Calculated properties

With PET-OMAD-S (machine-learned potential), we obtain for TiSiO₄ (titanium orthosilicate) (P-6m2) (uniaxial strain ε = +1% along [1-100]) a volume of 20.6 Å³/atom.
With DFT (PBEsol), we obtain for ScBa₂Cu₃O₇ (Pmmm) a volume of 12.5 Å³/atom.
Calculations on rock-salt ZrN (Fm-3m) with DFT (PBE) yield a volume of 12.0 Å³/atom. Experimentally, it has a volume of 11.99 Å³/atom (diffraction).
Calculations on kesterite-type CZTSe with PBEsol+U yield a volume of 22.5 Å³/atom. Experimentally, Cu2ZnSnSe4 (I-42m) has a volume of 22.93 Å³/atom (diffraction).
Calculations on NbSi3C2Ge2 (Amm2) with DFT (r2SCAN) yield a volume of 15.8 Å³/atom.
With DFT (PBEsol), we obtain for AlYLu2O6 (R32) a volume of 13.0 Å³/atom.
Calculations on ordered Ge₀.₆₂₅Si₀.₃₇₅ (Pmm2) (uniaxial strain ε = +1.5% along [100]) with MACE-MPA-0 (machine-learned potential) yield a volume of 22.2 Å³/atom.
Calculations on Rb₂KInF₆ (Fm-3m) ((001) plane strained biaxially by +1.2%) with DFT (r2SCAN) yield a volume of 19.4 Å³/atom. Experimentally, unstrained Rb2KInF6 (Fm-3m) has a volume of 18.78 Å³/atom (298 K, diffraction).
With SevenNet-0 (machine-learned potential), we obtain for CdZn₃S₂Te₂ (Cmm2) a volume of 26.2 Å³/atom.
With RPBE, we obtain for C (carbon) (Fd-3m) a volume of 5.8 Å³/atom. In experiments on C (Fd-3m), the volume is 5.67 Å³/atom (303 K, diffraction).
With PET-OMat-S (machine-learned potential), we obtain for CoNiSi₂ (P4/mmm) a volume of 10.9 Å³/atom.
With DFT (r2SCAN), we obtain for Sc₂In₃AlN₆ (Pm) (uniaxial strain ε = +2% along [100]) a volume of 11.7 Å³/atom.
Calculations on Zr₂NbN₃ (P-3m1) with PET-OMAD-S (machine-learned potential) yield a volume of 11.3 Å³/atom.
With RPBE, we obtain for NiAg₂In (P3m1) a volume of 18.3 Å³/atom.
Calculations on Ga3AlAs3Sb (P3m1) (-1.2% biaxial strain in the (10-10) plane) with PET-OMat-S (machine-learned potential) yield a volume of 25.0 Å³/atom.
Calculations on Ga₄PAsSb₂ (Cm) with PW91 yield a volume of 25.9 Å³/atom.
Calculations on Sn₂GeSe₃ (P-3m1) with DFT (PBE) yield a volume of 26.0 Å³/atom.
Calculations on GeSi₂C₂ (R3m) (pressure: 6 GPa) with DFT (LDA) yield a volume of 11.6 Å³/atom.
Calculations on KScZr2O6 (Amm2) with SevenNet-l3i5 (machine-learned potential) yield a volume of 14.6 Å³/atom.
With PET-OMAD-S (machine-learned potential), we obtain for AgCuN (P-6m2) a volume of 13.2 Å³/atom.
With optB88-vdW, we obtain for bcc platinum a volume of 15.9 Å³/atom. In the lab, Pt (Fm-3m) shows a volume of 15.08 Å³/atom (diffraction).
Calculations on NbMoV₂O₈ (Pmmm) ((001) plane strained biaxially by -0.8%) with DFT (PBE) yield a volume of 10.8 Å³/atom.
With DFT (PBE), we obtain for Ag₂InTaO₅ (P4mm) (pressure: 10 GPa) a volume of 13.6 Å³/atom.
With DFT (PBE), we obtain for ScAl2InO6 (R3) a volume of 10.3 Å³/atom.